Simulation summary

Within GGA-PBE, copper gallium oxide (CuGaO₂) (R3m, #160) (pressurized to 1.5 GPa) is found to have an average volume per atom of 12.3 A^3/atom. Experimentally, CuGaO2 (R-3m) at ambient pressure has a volume of 11.32 Å³/atom (diffraction).
Within PET-OMAD-S (machine-learned potential), RuMo₇N₈ (P3̄m1, #164) (-1% isotropic strain within the (0001) plane) is found to have an average volume per atom of 9.7 A^3/atom.
Within GGA-PBEsol, lead fluoride (PbF₂) (P4₂/mnm, #136) (pressurized to 2.5 GPa) is found to have an average volume per atom of 19.4 A^3/atom. Measurements on PbF2 (Fm-3m) at ambient pressure find a volume of 17.38 Å³/atom (diffraction).
ZrGeO4 (I41/a) was studied in PET-OMat-S (machine-learned potential), where its average volume per atom equals 10.8 A^3/atom. In experiments on it, the volume is 10.41 Å³/atom (diffraction).
rock-salt lead selenide (initially R3m) was studied in r2SCAN+rVV10, where its average volume per atom equals 28.9 A^3/atom. In experiments on it, the volume is 28.67 Å³/atom (298 K, diffraction).
Within MACE-MPA-0 (machine-learned potential), YScSi2O7 (C2/c) (C2 order with 33% unlike pairs) is found to have an average volume per atom of 12.7 A^3/atom.
Within SevenNet-0 (machine-learned potential), Hf2Co21B6 (Fm-3m) is found to have an average volume per atom of 10.2 A^3/atom.
Within GGA-PBE, GaSc₂N₃ (Cm, #8) is found to have an average volume per atom of 13.0 A^3/atom.
Within GGA-PBEsol, GeSiC₂ (R3m, #160) is found to have an average volume per atom of 11.7 A^3/atom.
Within GGA-PBEsol, Co₃Ti₃Ge₂Si (P6̄2m, #189) (-1.5% isotropic strain within the (0001) plane) is found to have an average volume per atom of 12.8 A^3/atom.
Within GFN1-xTB (tight binding), hcp Pd (P63/mmc) (-1% biaxial strain in the (10-10) plane) is found to have an average volume per atom of 15.9 A^3/atom. Measurements on unstrained Pd (Fm-3m) find a volume of 14.75 Å³/atom (diffraction).
B1 magnesium oxide (+1.6% isotropic strain within the (111) plane) was studied in GGA-PBEsol, where its average volume per atom equals 9.6 A^3/atom. When unstrained MgO (Fm-3m) is measured, the volume is 9.34 Å³/atom (296 K, diffraction).
Within SevenNet-0+D3(BJ) (machine-learned potential), MoWSe₂Te₂ (P6̄m2, #187) (-0.75% isotropic strain within the (0001) plane) is found to have an average volume per atom of 21.9 A^3/atom.
Within PET-OMat-S (machine-learned potential), CuRh (P6̄m2, #187) is found to have an average volume per atom of 13.2 A^3/atom.
Within GGA-PBEsol, In₆P₅As (Cm, #8) ([001] axis strained uniaxially by +1%) is found to have an average volume per atom of 25.8 A^3/atom.
Within rev-vdW-DF2, LiInO (C2/m, #12) (pressurized to 4 GPa) is found to have an average volume per atom of 15.8 A^3/atom.